MoSi2-type Al2Os, (110) biaxial strain, ε = +0.5% | HSE06@PBE | computed minimum direct band gap: 1.996 eV
MgCdSe2 (magnesium cadmium selenide) [P3m1] | PBE+D3(BJ) | computed minimum direct band gap: 1.387 eV
BN [F-43m], +2.4% uniaxial strain along [001] | GW (G₀W₀@PBE) | computed minimum direct band gap: 10.81 eV; vs experiment: BN (hexagonal (layered), P63/mmc): smallest direct gap = 6.42 eV (film, 300 K, photocurrent excitation spectroscopy)
cubic Li3Sb, ε_[111] = -2.25%, uniaxial | HSE06@PBE | computed minimum direct band gap: 3.038 eV; vs experiment: Li3Sb (Fm-3m): smallest direct gap = 3.1 eV (film, optical)
cubic ZnS | PBEsol | computed minimum direct band gap: 2.082 eV; vs experiment: band gap = 3.54 eV (sphalerite, 298 K)
perovskite KZnF3 [Pm-3m], at 6 GPa | r²SCAN | computed minimum direct band gap: 7.096 eV
Cs2HfI6 (cesium hafnium iodide) [Fm-3m] | PBEsol | computed minimum direct band gap: 2.038 eV
BaCO3 [R3m], ε_[0001] = +3%, uniaxial | r²SCAN | computed minimum direct band gap: 5.241 eV
AlBAs2 [R3m], +1.6% biaxial strain in the (0001) plane | HSE06 | computed minimum direct band gap: 1.180 eV
B2NP [I-42d], +1.5% biaxial strain in the (110) plane | GLLB-SC | computed minimum direct band gap: 3.515 eV
cristobalite-type BAsO4 [I-4], (001) biaxial strain, ε = +1% | PBEsol | computed minimum direct band gap: 4.793 eV
KNO3 [R3m], under an applied pressure of 8 GPa | PBEsol+D3(BJ) | computed minimum direct band gap: 2.935 eV
zinc-blende BeS [F-43m], under an applied pressure of 12 GPa | HSE06@PBE | computed minimum direct band gap: 6.809 eV
2H-InCuO2 | HSE06 | computed minimum direct band gap: 2.721 eV
rock-salt CaS, ε_[001] = -2%, uniaxial | PBE0@PBE | computed minimum direct band gap: 5.044 eV; vs experiment: unstrained CaS (NaCl type, Fm-3m): smallest direct gap = 5.34 eV (single crystal, 2 K, direct gap at X point)
tetragonal LaOCl | PBEsol | computed minimum direct band gap: 3.960 eV
SnGeO4 [Cmmm] | HSE06 | computed minimum direct band gap: 2.836 eV
3C-SiC [F-43m] | GW (G₀W₀@PBE) | computed minimum direct band gap: 5.616 eV; vs experiment: smallest direct gap = 6.0 eV (cubic, 300 K)
zinc-blende BeSe, under an applied pressure of 4 GPa | r²SCAN | computed minimum direct band gap: 5.388 eV; vs experiment: BeSe (zincblende, F-43m) at ambient pressure: smallest direct gap = 5.5 eV (direct gap at zone centre)
GaScIn2N4 (gallium scandium indium nitride) [R-3m] | r²SCAN | computed minimum direct band gap: 1.706 eV
rock-salt BaS [Fm-3m], +1.5% biaxial strain in the (111) plane | PBE0 | computed minimum direct band gap: 4.143 eV; vs experiment: unstrained BaS (NaCl structure, Fm-3m): smallest direct gap = 3.94 eV (2 K, at X)
NaTlO2 [R-3m] | PBEsol | computed minimum direct band gap: 0.738 eV
marcasite-type RuTe2 [Pnnm] | PBE | computed minimum direct band gap: 1.075 eV
Cu2O [Pn-3m], -0.5% biaxial strain in the (001) plane | RPBE | computed minimum direct band gap: 0.583 eV; vs experiment: unstrained Cu2O (Pn-3m): band gap = 2.17 eV (300 K, direct)